Calculated properties

[r²SCAN] Sc8GaS4 (I4/m, tetragonal): magnetization M = 0.00 μB/atom
[GW (G₀W₀@r2SCAN)] BaGa2SiSe6 (P1, triclinic), start: r²SCAN: calculated E_gap = 3.68 eV; vs experiment: BaGa2SiSe6 (alloy, R3): band gap = 2.88 eV